DFT results

| Formula | Symmetry | System | experiment | Method | Volume per atom [Å³ per atom] |
|---|---|---|---|---|---|
| Ag2O3 (silver(III) oxide) | Fdd2 | -2% equibiaxial strain in (100) | unstrained Ag2O3 (Fdd2): volume = 12.36 Å³/atom (diffraction) | MACE-MPA-0 (machine-learned potential) | 13.1 |
| Sr5MgS6 | C2/m | uniaxial [010] strain of -1.2% | - | PBEsol | 25.0 |
| ordered Mg0.5Cd0.5S | P-4m2 | - | - | mBEEF | 24.1 |
| LaPdZnGe2 | I-4m2 | -2% equibiaxial strain in (110) | - | PBEsol | 18.4 |
| Pd2Ag2Ga | Fmmm | - | - | HSE06 | 15.8 |
| ordered InP0.4As0.6 | I-4m2 | - | - | r2SCAN+D3(BJ)-ATM | 27.1 |
| AgCuCdSiSe4 | I-4 | uniaxial [110] strain of +3.6% | - | SevenNet-0 (machine-learned potential) | 24.9 |
| BP (boron phosphide) | P-6m2 | uniaxial [1-100] strain of -2% | unstrained BP (F-43m): volume = 11.68 Å³/atom (diffraction) | r2SCAN+rVV10 | 16.2 |